Simulation summary

## InSc₃Y₂Sb₆ (Cm, no. 8)
DFT (LDA) results
DOS within ~0.4 eV of EF: 0.390 states/eV per atom

## CsCl-type cesium hydride (Pm3̄m, no. 221)
DFT-PBE results
mean high-frequency relative permittivity: 3.567

## Li2Cr3SeO8 (R-3m), on the lattice of Li2Cr3TeO8
DFT-PBEsol results
average nearest-neighbor distance: 1.994 Å
mean distance between the selenium site and the 6 closest atoms: 2.039 Å

## Al₂Ga₆TeSe₇ (P3m1, no. 156), -1% isotropic strain within the (101̄0) plane
r2SCAN+D3(BJ) results
lattice constant c: 32.15 Å
theoretical density: 4.810 g cm⁻³
average nearest-neighbor distance: 2.455 Å
min. Al–1NN distance: 2.442 Å
maximum first-shell bond length around aluminum: 2.476 Å
perpendicular strain ε⊥ along the (101̄0) normal: 0.395 %

## Zn₄CrLa (P6̄2m, no. 189)
DFT-PBE results
total magnetic moment per atom: 0.60 μB per atom

## monoclinic ZrO2 (P21/c), at 7.5 GPa
DFT-PBE results
calculated minimum direct band gap: 4.124 eV
measured: ZrO2 (monoclinic, P21/c) at ambient pressure: smallest direct gap 5.3 eV (electron energy loss spectroscopy)

## Al₃Ga₃As₂Sb₄ (Cm, no. 8), -1.6% isotropic strain within the (100) plane
MS2 results
direction-averaged hole mass mh (harmonic mean): 0.197 mₑ

## MnFe2Ni3 (Pmma), -1.5% uniaxial strain along [001]
DFT-PBE results
V/N: 11.6 Å³/atom

## pyrophanite (manganese titanate) (R3̄, no. 148), under uniaxial strain of +2% in the [0001] direction
rigid-ion Morse (force field) results
V/N: 11.4 Å³/atom
measured: unstrained MnTiO3 (R-3): volume 10.89 Å³/atom (diffraction)

## ReW₃S₈ (P6̄m2, no. 187)
PBE+D3(BJ) results
theoretical density: 7.965 g cm⁻³
average nearest-neighbor distance: 2.405 Å
unit-cell parameter a: 3.151 Å
lattice constant c: 24.11 Å
mean distance between the tungsten site and the 6 closest atoms: 2.408 Å

## Ga₂Zr (Fddd, no. 70)
PET-OMAD-S (machine-learned potential) results
formation energy per atom: -0.40 eV per atom

## cadmium germanium nitride (R3m, no. 160), at 12 GPa
TPSS results
calculated band-gap energy: 0.00 eV

## Ga7AlN8 (Cm), -1.5% uniaxial strain along [010], other dimensions held
DFT-PBE results
calculated band-gap energy: 2.01 eV

## Hf2ZrSiO8 (I-4m2), +1.5% biaxial strain in the (001) plane
DFT-PBEsol results
unit-cell parameter a: 6.824 Å
lattice constant c: 6.322 Å
theoretical density: 6.817 g cm⁻³
average nearest-neighbor distance: 1.851 Å
min. O–1NN distance: 1.660 Å
perpendicular strain ε⊥ along the (001) normal: -0.947 %

## HfSnSe2Te2 (P2/m)
rVV10 results
V/N: 30.6 Å³/atom

## LiSbZr₂Se₆ (Pmm2, no. 25), at 2 GPa
HSE06@PBE results
calculated minimum direct band gap: 1.744 eV

## AlMo₄C₃ (P6₃/mmc, no. 194), under uniaxial strain of -1.5% in the [112̄0] direction
DFT-PBEsol results
DOS within ~0.4 eV of EF: 0.688 states/eV per atom
strain energy Es: 2.593 meV per atom
tension-positive uniaxial stress: -4.268 GPa

## SnSi₇ (Cm, no. 8), under uniaxial strain of +4.5% in the [100] direction
PET-OMAD-S (machine-learned potential) results
V/N: 22.0 Å³/atom

## Ni₃CoTiSi₁₀ (R3m, no. 160)
vdW-DF results
calculated band-gap energy: 0.00 eV

## Ni₅PtFe₆ (P4/mmm, no. 123), under uniaxial strain of -0.8% in the [110] direction
DFT-PBE results
total magnetic moment per atom: 1.64 μB per atom

## PtCuAl2 (P2/m), +3% biaxial strain in the (001) plane
DFT-PBEsol results
maximum first-shell bond length around platinum: 2.916 Å
perpendicular strain ε⊥ along the (001) normal: -2.359 %

## Ir₂RuW (Pmm2, no. 25)
DFT-PBE results
V/N: 14.6 Å³/atom

## CsBiMo2O8 (P-3m1)
PET-OMat-S (machine-learned potential) results
Hill-averaged shear modulus GH: 10.49 GPa
VRH-averaged elastic modulus E: 26.94 GPa
elastic modulus C11: 49.03 GPa
elastic modulus C12: 22.89 GPa
elastic modulus C13: 11.19 GPa
elastic modulus C33: 21.12 GPa

## layered hexagonal AlN (P63/mmc), -1.2% uniaxial strain along [0001]
DFT (LDA) results
calculated minimum direct band gap: 3.365 eV
measured: AlN (F-43m): smallest direct gap 5.93 eV (film, spectroscopic ellipsometry)